When Pt3S4 (R-3m) is calculated with the Boltzmann equation for a metal (on r2SCAN's electron-phonon coupling, with PBEsol's spin-orbit correction), the r2SCAN electron mean free path at room temperature, including any spin-orbit correction is 5.5 nm, the ρ_ph(300 K) from r2SCAN with any SOC correction is 44.43 μΩ cm, the r2SCAN square-wire resistivity ρ (w = 8 nm, T = 300 K, any SOC correction included) is 43.7 μΩ cm, the τ_Drude(300 K) is 11.0 fs, the maximum-to-minimum directional resistivity ratio from r2SCAN with any spin-orbit coupling correction is 14.71 and the r2SCAN electron-phonon resistivity at room temperature in the lowest-resistivity direction, including any SOC correction is 30.62 μΩ cm.
When GeMg4Si (R-3m, no. 166) is calculated with DFT-HSE06, the V/N is 21 A^3/atom.
We ran DFT-r2SCAN on K2Se3Zr (Cmc21, no. 36) and found that its theoretical band gap is 1.8 eV.
When ThOs2Ge2 (I4/mmm) is calculated with r2SCAN, from the optical spectrum, the Drude plasma energy ħω_p is 4.25 eV.
We ran r2SCAN+U on Cu2MgO8P2 (P1, no. 1) and found that its maximum zone-center phonon frequency without the nonanalytic correction is 1131 cm-1, its fraction of the total IR intensity in the strongest line is 16 %, its band strength A of the most intense infrared absorption is 1408 km/mol per formula unit, its total integrated infrared absorption intensity per unit volume is 60.76 km/mol per Å³ and its ν (strongest IR line) is 987 cm-1.
When InMg2N (P63/mmc, no. 194) is calculated with DFT-r2SCAN, the E_form is -0.6 eV atom⁻¹.
We ran DFT-r2SCAN on HfN3Sc2 (P-3m1, no. 164) and found that its V/N is 11 A^3/atom.
When As2CaO8Zr (I-4m2, no. 119) is calculated with DFT-r2SCAN, the total magnetic moment per atom is 0.0 μ_B/atom.
When Li5YS4 (C2/m) is calculated with r2SCAN+rVV10, the V/N is 17 A^3/atom.
We ran DFT-r2SCAN on P2STb3 (Immm, no. 71) and found that its shear modulus is 66 GPa and its Young's modulus is 161 GPa.
When GeScTb (I4/mmm, no. 139) is calculated with r2SCAN, for the best-conducting or the mean polarisation (remark: above a zero of ε1 at 0.69 eV that is too damped to count), the lowest plasmon energy (best-conducting or mean polarization) is 14.70 eV.
When Ce2Sb (I4/mmm, no. 139) is calculated with DFT-r2SCAN, the total magnetic moment per atom is 1.1 μ_B/atom.
When zinc-blende ZnPo is calculated with DFT-r2SCAN, the BTE-calculated LTC along the a axis at room temperature using r2SCAN is 10.38 W/(m K), the BTE-calculated b-direction phonon thermal conductivity κ_ph at room temperature in r2SCAN is 10.38 W/(m K), the lattice thermal conductivity along the c axis at room temperature (BTE, r2SCAN) is 10.38 W/(m K), the cutoff MFP giving half of the total lattice thermal conductivity at room temperature by the BTE with the r2SCAN meta-GGA is 218.2 nm, the average lattice thermal conductivity κ_L at room temperature without isotope scattering (Boltzmann transport equation, r2SCAN) is 10.53 W/(m K) and the four-phonon (4ph) share of scattering among the phonons responsible for heat transport at room temperature from the Peierls–Boltzmann equation in r2SCAN is 36.4 %.
When Y3GaO6 (Cmc21) is calculated with Boltzmann equation in r2SCAN, the proportion of κ_L due to wave-like phonon tunnelling at 600 K (Boltzmann equation, r2SCAN) is 21.62 %, the highest-to-lowest directional ratio of lattice thermal conductivity κ_l at 600 K obtained by solving the BTE with r2SCAN force constants is 1.54, the smallest eigenvalue of the κ_L tensor at 600 K (r2SCAN-BTE) is 2.40 W/(m K), the average frequency-normalised phonon linewidth at 600 K (Boltzmann transport, r2SCAN) is 3.95 % and the r2SCAN direction-averaged lattice thermal conductivity κ_L at 600 K is 3.04 W/(m K).
When MnOs (Pmma, no. 51) is calculated with DFT-r2SCAN, the shear modulus is 115 GPa and the Young's modulus is 291 GPa.
We ran r2SCAN+rVV10 on Cs2Mg3Te4 (Ibam, no. 72) and found that its theoretical band gap is 3.0 eV.
We ran DFT-r2SCAN on K2Zn3SiAs4 (C222) and found that its total magnetic moment per atom is 0.0 μ_B/atom.
We ran r2SCAN, from the Fermi surface on Y4Se3S (I4/mmm) and found that its mean free-carrier plasma frequency ω_pl is 5.68 eV.
We ran r2SCAN+rVV10 on Sc2SnTe4 (C2/m, no. 12) and found that its shear modulus is 25 GPa and its Young's modulus is 60 GPa.
We ran r2SCAN+U on SrV2O6 (Pnma) and found that its r2SCAN+U BTE 4ph share of heat-carrying phonon scattering at room temperature is 6.6 %.
We ran DFT-HSE06 on sodium indium double tungstate (P2/c, no. 13) and found that its ε_∞ is 3.75, its lowest zone-centre optical mode frequency is 57 cm-1 and its max. Gamma-point phonon frequency (incl. LO/TO splitting) is 1019 cm-1.
When epsilon-Ag3Sn is calculated with DFT-r2SCAN, the shear modulus is 27 GPa and the Young's modulus is 74 GPa. Experimentally, Ag3Sn (Pmmn) has a Young's modulus of 78.9 GPa (nanoindentation).
When a (120)-oriented surface of AlNiTa (Amm2, no. 38) is calculated with DFT-r2SCAN, the specific surface energy is 2.5 J/m^2.
We ran anisotropic Eliashberg theory in PBEsol, with spin-orbit coupling on Pd3Ru3Ta2 (Pmmm, no. 47) and found that its anisotropic Eliashberg T_c with SOC is 0.0 K.